{"compound": "monoclinic CdZn5O6", "space_group": "Pm", "system": "Y-for-Zn substitution (Y_Zn) (site 4 of 5), 1 in 10", "method": "HSE06", "substitution energy [eV]": -3.25}
{"compound": "tetragonal ordered Ga0.4Al0.6Sb", "space_group": "I-4m2", "system": "(100) facet, 8.7 Å film", "method": "HSE06", "ionization energy [eV]": 5.13}
{"compound": "monoclinic Zr6Cu2PN", "space_group": "C2/m", "method": "PET-OMAD-S (machine-learned potential)", "transverse speed of sound in a polycrystal [km/s]": 2.762, "elastic Debye temperature [K]": 353.9}
{"compound": "tetragonal Ca2LaAu2", "space_group": "P4/mbm", "system": "(100) facet, 11.8 Å film", "method": "PBEsol", "remark": "doubtful", "density of states within about 0.2 eV of the Fermi level [states/eV per atom]": 0.773}
{"compound": "Sr5Si4", "system": "(010)-oriented slab, about 7 Å thick, with Ca for the outermost Sr", "method": "PBEsol", "work function [eV]": 3.29}
{"compound": "tetragonal Ti3RhZn2", "space_group": "P4mm", "system": "(110) facet, 8.8 Å film", "method": "HSE12s+SOC", "density of states within about 0.2 eV of the Fermi level [states/eV per atom]": 0.639}
{"compound": "tetragonal TiRuAl5", "space_group": "P4/mmm", "system": "neutral Ru-on-Al antisite (Ru_Al) (11-fold site), 28-atom cell", "method": "r2SCAN+rVV10", "density of states within about 0.4 eV of the Fermi level [states/eV per atom]": 0.443}
{"compound": "monoclinic B8PAs6Sb", "space_group": "Cm", "system": "neutral vacant B site (Va_B) (site 4 of 8), 32-atom cell, from the pure elements", "method": "MS-PBEl", "remark": "doubtful: it includes the strain energy of another functional's geometry", "defect formation energy [eV]": 1.45}
{"compound": "Cd4ZnO5", "space_group": "R3m", "method": "MACE-MPA-0 (machine-learned potential)", "elastic constant C44 [GPa]": 15.06, "Poisson's ratio (Hill average)": 0.405, "longitudinal speed of sound in a polycrystal [km/s]": 4.388, "transverse speed of sound in a polycrystal [km/s]": 1.754, "elastic Debye temperature [K]": 234.4}
{"compound": "orthorhombic Fe7CoB4", "space_group": "Amm2", "system": "neutral Co-on-Fe antisite (Co_Fe) (site 5 of 5), 36-atom cell, from the pure elements", "method": "r2SCAN", "defect formation energy [eV]": 0.17}
{"compound": "orthorhombic ordered ScCu2Al0.5Ga2.5", "space_group": "Cmmm", "method": "PET-OMat-S (machine-learned potential)", "remark": "doubtful: the cell and its end members may not have kept one structure", "energy of mixing from ScCu2Al3 and ScCu2Ga3 in the P6/mmm structure [meV/atom]": -7.383}
{"compound": "SnZnO2", "space_group": "Pm", "system": "(010) surface, 8.5 Å film", "method": "HSE06", "electron affinity [eV]": 2.89}
{"compound": "Ca4MgIn3", "space_group": "R-3m", "system": "Hg substituting for In (14-fold site), 1 in 12", "method": "PBEsol", "density of states within about 0.4 eV of the Fermi level [states/eV per atom]": 0.517}
{"compound": "tetragonal IrCo2Pt", "space_group": "P4/nmm", "method": "PBEsol+DMFT", "largest lasting moment of a d shell in the paramagnet [μB]": 0.836, "largest instantaneous moment of a d shell [μB]": 1.665}
{"compound": "rhombohedral AgInSn", "space_group": "R3m", "system": "(11-20) facet, 8.4 Å film", "method": "HSE12s", "work function [eV]": 4.11}
{"compound": "monoclinic PtSeTe", "space_group": "C2/m", "system": "(010) facet, 9.9 Å film", "method": "r2SCAN", "density of states within about 0.2 eV of the Fermi level [states/eV per atom]": 0.435}
{"compound": "NbMnCoGa", "system": "(110)-oriented slab, about 10 Å thick", "method": "optB86b-vdW", "net moment [μB/atom]": 0.36}
{"compound": "cubic MgLa2Al", "space_group": "Fm-3m", "system": "(110) facet, 5.4 Å film", "method": "r2SCAN", "surface energy [J/m2]": 0.88}
{"compound": "tetragonal LiSr2AgO4", "space_group": "P4/mmm", "system": "neutral O self-interstitial (O_i), 32-atom cell", "method": "LDA", "calculated widest gap near the Fermi level [eV]": 0.844, "calculated gap between filled and empty levels [eV]": 0.844}
{"compound": "Zr5Te4", "space_group": "I4/m", "system": "Ca substituting for Zr (12-fold site), 1 in 15", "method": "HSE03", "density of states within about 0.4 eV of the Fermi level [states/eV per atom]": 0.592}
{"compound": "VSnS4", "space_group": "Imma", "system": "(110) surface, 7.4 Å film", "method": "PBEsol", "remark": "doubtful", "spin polarisation near the Fermi level [%]": 46.02}
{"compound": "monoclinic FeTi2Si2", "space_group": "C2/m", "system": "(010) facet, 7.5 Å film", "method": "PBEsol", "work function [eV]": 4.52}
{"compound": "monoclinic ordered Sn0.25Si0.75", "space_group": "Pm", "system": "Sb-for-Sn substitution (Sb_Sn) (site 3 of 3), 1 in 6", "method": "PBEsol", "substitution energy [eV]": 0.25}
{"compound": "orthorhombic ScAg2CoF7", "space_group": "Imma", "method": "r2SCAN", "remark": "not the ground state; doubtful: the run may have ended in a false, metastable or unconverged electronic or spin state", "lattice constant a [Å]": 7.410, "lattice constant b [Å]": 10.62, "lattice constant c [Å]": 7.799, "experiment": "a = 7.497, b = 10.64, c = 7.789 Å (powder, on the paper's own axes)"}
{"compound": "monoclinic ordered Zn0.3Cd0.1Hg0.6S0.4Te0.6", "space_group": "Pm", "method": "Stillinger-Weber (force field)", "volume [Å³/atom]": 27.9}
{"compound": "rhombohedral MgVN2", "space_group": "R-3m", "system": "(10-10) facet, 5.8 Å film", "method": "HSE06", "remark": "doubtful: it includes the strain energy of another functional's geometry", "surface energy [J/m2]": 2.41}
{"compound": "monoclinic LaPd2Sn2", "space_group": "C2/m", "system": "(010) facet, 3.4 Å film", "method": "r2SCAN", "surface energy [J/m2]": 1.30}
{"compound": "tetragonal Hf2TiOs", "space_group": "P4/mmm", "method": "PBEsol", "density of states within about 0.4 eV of the Fermi level [states/eV per atom]": 1.130}
{"compound": "orthorhombic YNiGe", "space_group": "Pnma", "system": "neutral B at an interstitial site (B_i), 24-atom cell", "method": "HSE06", "density of states within about 0.4 eV of the Fermi level [states/eV per atom]": 0.337}
{"compound": "TiSn4S5Se5", "space_group": "Cm", "system": "sheet, 1 layer", "method": "LDA", "energy of formation [eV/atom]": -0.50}
{"compound": "tetragonal ordered ZrSi0.5Ge0.5O4", "space_group": "I-4m2", "method": "MACE-MPA-0+D3(BJ) (machine-learned potential)", "energy of formation [eV/atom]": -3.03}
{"compound": "rhombohedral Hf4Co7Ge3Si3", "space_group": "R3m", "method": "PBEsol", "density of states within about 0.4 eV of the Fermi level [states/eV per atom]": 0.491}